C10H4F3NO2S in P21/c, #14 (under 4 GPa) was studied in rVV10, where its lowest zone-centre optic mode frequency (negative when imaginary) equals 24.27 cm^-1.

BeCaO2 in I-42d, #122 ((001) plane strained biaxially by +1.5%) was studied in PET-OMat-S (machine-learned potential), where its atomic volume equals 10.5 Å³ per atom.

Within SOGGA, Chevrel-phase Mo3S4 (under 3 GPa) is found to have an atomic volume of 17.8 Å³ per atom. Measurements on Mo3S4 (R-3) at ambient pressure find a volume of 18.99 Å³/atom (diffraction).

Within MACE-MPA-0 (machine-learned potential), BaNiGe2 in R-3m, #166 is found to have a lowest zone-centre optic mode frequency (negative when imaginary) of 87.99 cm^-1.

Within PBEsol+DMFT, ordered Mn2Ga0.5In0.5 in Cmmm, #65 is found to have a largest screened d-shell local moment in the paramagnetic phase of 0.714 Bohr magnetons, a largest instantaneous d-shell magnetic moment of 2.150 Bohr magnetons and an effective mass enhancement of 1.861.

Mg4ZrNbFe2Rh8 in I4/mmm, #139 was studied in r2SCAN meta-GGA (remark: doubtful: the average over energy may be far from the value at the Fermi level itself, and can even change the other way), where its density of electronic states g(E) within roughly 0.4 eV on either side of the Fermi level equals 0.274 states/eV per atom and its spin polarization ratio near the Fermi energy equals -9.27 %.

Within HSE06 hybrid DFT, BaP2HfO6 in R-3, #148 is found to have an atomic volume of 15.0 Å³ per atom.

Within DFT (PBEsol), Cu3AsS4 in Pmc21, #26 is found to have a ΔH_f of -0.19 eV/atom. As measured, Cu3AsS4 (Pmn21) has a formation enthalpy of -172.2 kJ/mol (powder, 298 K, EMF).

Within r2SCAN meta-GGA, Ti2VPtN in P4/mmm, #123 (under biaxial strain of -1.5% in the (110) plane, other dimensions fixed) is found to have an average nearest-neighbor distance of 2.134 Å, a minimum distance from N to its nearest neighbors of 1.893 Å and a largest N–ligand distance in the first coordination shell of 2.048 Å.

Within HSE06 hybrid DFT, Cd2BiSbO6 in R-3, #148 (lattice fixed to that of Zn2BiSbO6) is found to have a theoretical lowest direct band-gap energy E_dir of 3.477 eV and a median optical transition energy E_med of 8.707 eV.

Zr2MnIn in P4/mmm, #123 (under 7.5 GPa) was studied in HSE06 hybrid DFT, where its theoretical bandgap energy equals 0.00 eV.

Within DFT (PBEsol), BeMnS2 in I-42d, #122 (under 4.5 GPa) is found to have a magnetic moment of 0.00 μ_B/atom.

Ni2BiSbAs2 in P21, #4 was studied in optPBE-vdW, where its ΔH_f equals -0.12 eV/atom.

Na2MgI4 in Cmmm was studied in PET-OMAD-S+D3(BJ) (machine-learned potential), where its G_H equals 9.23 GPa, its Young's modulus E in the Hill approximation equals 23.08 GPa, its VRH Poisson's ratio equals 0.251, its longitudinal sound velocity v_l (polycrystalline) equals 2.568 km s⁻¹, its transverse elastic wave velocity in the polycrystal equals 1.481 km s⁻¹ and its Debye temperature (elastic) equals 153.3 K.

ordered VS1.5Se0.5 in P3m1, #156 was studied in r2SCAN+rVV10, where its density of electronic states g(E) within roughly 0.2 eV on either side of the Fermi level equals 0.227 states/eV per atom, its spin polarization ratio near the Fermi energy equals -62.39 % and its largest single-site spin moment (m_max) equals 1.005 Bohr magnetons.

ordered In0.8Al0.2As in Cm, #8 was studied in HSE06 hybrid DFT, where its lattice parameter along the a axis equals 14.10 Å, its lattice parameter b equals 4.253 Å, its c lattice constant equals 10.41 Å, its mass per unit volume equals 5.259 g cm⁻³, its average nearest-neighbor distance equals 2.567 Å and its interaxial angle β in the conventional cell equals 119.5 deg.

Fe3Pd2Ni in Imma, #74 was studied in PET-OMat-S (machine-learned potential), where its ΔH_f equals -0.04 eV/atom.

Nd2MnIr4As3 in P-4m2 was studied in DFT (PBEsol), where its atomic volume equals 17.5 Å³ per atom.

Cs2NaYbF6 in Fm-3m was studied in HSE06 hybrid DFT (remark: doubtful), where its hole eff. mass (directional harmonic avg.) equals 8.635 mₑ.

Within SevenNet-0 (machine-learned potential), SrLaVO4 in I4mm, #107 is found to have a K_0 of 134 GPa.

Within PET-OMAD-S (machine-learned potential), ordered SnZnSe0.5Te1.5 in I4/mmm, #139 is found to have a K_0 of 54 GPa.

Within HISS, MnCo in Pnma, #62 is found to have an atomic volume of 9.7 Å³ per atom.

Within PET-OMat-S (machine-learned potential), Mg3Sn2S2Te3 in R3m, #160 is found to have a lowest zone-centre optic mode frequency (negative when imaginary) of 29.87 cm^-1.

Au2ZnSiS3Se in Cm was studied in WC (remark: doubtful: it includes the strain energy of another functional's geometry), where its ΔH_f equals -0.27 eV/atom.

Within DFT (PBEsol), Pd4AuCuSn4 in Pm is found to have a K_0 of 124 GPa.

Pd3Al in Cmmm was studied in DFT-LDA (remark: doubtful), where its average Fermi velocity equals 3.999 10⁵ m/s.

Within r2SCAN meta-GGA, NaAuC2 in P4/mmm (-1% biaxial strain in the (001) plane) is found to have a theoretical lowest direct band-gap energy E_dir of 1.331 eV.

Within r2SCAN+D3(BJ), Ta2SnS2Se4 in P3m1, #156 is found to have a mass per unit volume of 6.897 g cm⁻³, an average nearest-neighbor distance of 2.595 Å, a lattice parameter along the a axis of 3.489 Å, a c lattice constant of 19.65 Å and a mean Sn-site bond distance (CN = 6) of 2.580 Å.

Within DFT-LDA, Sc6In2N in Fm-3m, #225 ((111) plane strained biaxially by +3%) is found to have a density of electronic states g(E) within roughly 0.2 eV on either side of the Fermi level of 0.975 states/eV per atom.

HfTi2SnS8 in P3m1, #156 (under 1 GPa) was studied in HSE06+D3, where its atomic volume equals 20.7 Å³ per atom.

ScNi3Si2 in P6/mmm, #191 (lattice fixed to that of YNi3Si2) was studied in r2SCAN meta-GGA, where its magnetic moment equals 0.00 μ_B/atom.

Bi4P2Se3 in P-3m1, #164 was studied in MACE-MPA-0+D3(BJ) (machine-learned potential), where its atomic volume equals 26.7 Å³ per atom.